Calculated properties

Within GGA-PBEsol, CsKMgSe2 (space group P-4m2) (1.5 GPa) is found to have a volume of 32 Å³ per atom.
VNbO4 (space group P21) (+3% uniaxial strain along [100]) was studied in SevenNet-0 (machine-learned potential), where its volume equals 12 Å³ per atom.
Within rev-vdW-DF2, ordered AlTe0.5Se0.5 (space group R3m) is found to have a volume of 28 Å³ per atom.
Experimentally, unstrained Na3AgS2 (Ibam) has a volume of 23.06 Å³/atom (diffraction). Na3AgS2 (space group Ibam) (under biaxial strain of +1% in the (001) plane) was studied in RPBE, where its volume equals 25 Å³ per atom.
Within GGA-PBEsol, RuAsN (space group Pmn2_1) is found to have a volume of 12 Å³ per atom.
HfTiNbN3 (space group P-3m1) was studied in PET-OMat-S (machine-learned potential), where its volume equals 11 Å³ per atom.
Within DFT-LDA, CaI2 (calcium iodide) (space group Pnnm) is found to have a volume of 38 Å³ per atom.
Pb2HfTiO6 (space group Amm2) was studied in r²SCAN, where its volume equals 14 Å³ per atom.